Computed values

| crystal | symmetry | case | functional | remark | result | lab value |
|---|---|---|---|---|---|---|
| As$_2$Sb$_2$SeTe$_5$ | Pm, #6 | +1% biaxial strain in the (001) plane, other dimensions held | PBE+D3(BJ) | - | strain-induced change in total energy 1.780 meV atom⁻¹; mean in-plane normal stress in the tension-positive convention 1.010 GPa | - |
| KMgBi | P4/nmm | - | PBE+D3 | without LO-TO splitting | highest-frequency Γ mode without LO–TO splitting 260 cm^-1 | - |
| HgZnSe$_2$ | P3m1, #156 | -1% biaxial strain in the (0001) plane | Stillinger-Weber (force field) | - | strain-induced change in total energy 1.772 meV atom⁻¹; mean in-plane normal stress in the tension-positive convention -1.131 GPa | - |
| Sc$_3$YGaN$_5$ | Cm, #8 | - | PET-OMat-S (machine-learned potential) | - | ΔH$_f$ -1.49 eV/atom | - |
| TaNbN$_2$ | P$\bar{6}$m2, #187 | -2.4% biaxial strain in the (0001) plane | LDA | - | calculated VBM–CBM gap 0.00 eV | - |
| InAl3N4 | P3m1 | -2.4% uniaxial strain along [0001] | PET-OMat-S (machine-learned potential) | - | strain-induced change in total energy 6.366 meV atom⁻¹; uniaxial stress (tension positive) -6.791 GPa | - |
| altaite (lead(II) telluride) | - | -1% biaxial strain in the (001) plane | PBEsol | - | calculated E$_g$^dir 0.600 eV | unstrained PbTe (rocksalt, Fm-3m): smallest direct gap = 0.32 eV (300 K) |
| Zr$_4$CoCu | I422, #97 | - | MACE-MPA-0 (machine-learned potential) | - | lowest optical phonon frequency at Γ (imaginary shown as negative) 70.50 cm^-1 | - |
| ScB5N6 | P-62m | - | rev-vdW-DF2 | - | electron band mass 0.66 mₑ | - |
| zinc-blende indium(III) phosphide | - | - | PBE+D4 | - | harmonic mean of the directional hole effective masses 0.123 mₑ | hole mass = 0.64 m_e (density-of-states) |
| Li2BiAsF12 | P-1 | - | PBE | - | lattice parameter b 5.495 Å; theoretical density 3.935 g cm⁻³; average nearest-neighbor distance 1.915 Å | - |
| Hg$_4$Zn$_2$Se$_3$Te$_3$ | Pm, #6 | +3% biaxial strain in the (100) plane | PBEsol | - | unit-cell edge length a 7.321 Å; lattice parameter b 4.488 Å; unit cell dimension c 11.04 Å; theoretical density 7.110 g cm⁻³; average nearest-neighbor distance 2.630 Å; shortest Zn nearest-neighbour distance 2.479 Å | - |
| TaWSe$_2$Te$_2$ | P3m1, #156 | - | PBE | doubtful | electronic DOS in a window of about ±0.4 eV centered on the Fermi energy 0.463 states/eV per atom | - |
| InGaSe$_2$ | R3m, #160 | - | HSE06@PBE | - | calculated E$_g$^dir 0.954 eV | - |
| Cr3Si-type trimolybdenum silicide | - | -2% biaxial strain in the (110) plane | PBEsol | - | calculated VBM–CBM gap 0.00 eV | unstrained Mo3Si (Pm-3n): band gap = 0 eV (a metal, no gap) |
| Ce2LaO3 | P-3m1 | - | PBEsol | doubtful | electronic DOS in a window of about ±0.2 eV centered on the Fermi energy 0.961 states/eV per atom | - |
| Mg$_2$AlNbO$_6$ | R3, #146 | R3 order with 23% unlike pairs | AM05 | doubtful: it includes the strain energy of another functional's geometry | energy relative to the R3 ordering with 46% unlike pairs 22.51 meV atom⁻¹ | - |
| NbMoN$_2$ | Pmm2, #25 | - | MACE-MPA-0 (machine-learned potential) | - | Hill shear modulus 154.4 GPa; VRH Young's modulus 409.7 GPa; VRH Poisson's ratio 0.326; v$_L$ (polycrystal) 8.343 km s⁻¹; v$_t$ (polycrystal) 4.237 km s⁻¹; θ$_D$^el 646.4 K | - |
| strontium zirconium selenide | P6$_3$/mmc, #194 | - | RPBE | doubtful | electronic DOS in a window of about ±0.2 eV centered on the Fermi energy 0.182 states/eV per atom | - |
| FeCoSi4 | R-3m | - | PBEsol | - | electronic DOS in a window of about ±0.2 eV centered on the Fermi energy 0.587 states/eV per atom | - |
| MgLa2TiO6 | P4/mmm | - | PW91 | doubtful | electron band mass 0.64 mₑ | - |
| elemental selenium | Pmc2$_1$, #26 | at 1.5 GPa | PBE+D3(BJ) | - | cell volume per atom 21.6 A^3/atom | Se (P21/c) at ambient pressure: volume = 29.81 Å³/atom (299 K, diffraction) |
| RbZnF3 | Pm-3m | - | PBEsol | - | cell volume per atom 13.8 A^3/atom | RbZnF3 (P63/mmc): volume = 14.50 Å³/atom (diffraction) |
| Sr2AlNbO6 | P4/mmm | - | r²SCAN | doubtful | electron band mass 0.43 mₑ | - |
| Ti$_3$Ta$_2$Cu$_5$ | P3m1, #156 | - | PBEsol | - | ΔH$_f$ 0.16 eV/atom | - |
| Pb$_2$AlNbO$_6$ | P4/mmm, #123 | on the lattice of Pb2SbNbO6 | PBEsol | - | calculated E$_g$^dir 1.346 eV | - |
| Sc$_2$GaN$_3$ | Immm, #71 | - | MACE-MPA-0 (machine-learned potential) | - | cell volume per atom 10.9 A^3/atom | - |
| Cr4ZnSiC2 | P-6m2 | +1.6% biaxial strain in the (0001) plane, other dimensions held | PET-OMAD-S (machine-learned potential) | - | strain-induced change in total energy 7.065 meV atom⁻¹; mean in-plane normal stress in the tension-positive convention 6.457 GPa | - |
| AuGaSSe | Cm, #8 | +0.5% biaxial strain in the (001) plane | PBE+D4 | doubtful | electronic DOS in a window of about ±0.2 eV centered on the Fermi energy 0.137 states/eV per atom | - |
| HfTi$_5$N$_6$ | P$\bar{6}$m2, #187 | - | PW91 | doubtful: it includes the strain energy of another functional's geometry | ΔH$_f$ -1.65 eV/atom | - |
| In$_3$GaTeSe$_3$ | P3m1, #156 | +2% uniaxial strain along [0001] | PBE+D3(BJ) | - | cell volume per atom 30.1 A^3/atom | - |
| Si$_2$SnGe | P31m, #157 | -3% biaxial strain in the (0001) plane | PBEsol | - | strain-induced change in total energy 24.04 meV atom⁻¹; mean in-plane normal stress in the tension-positive convention -5.475 GPa | - |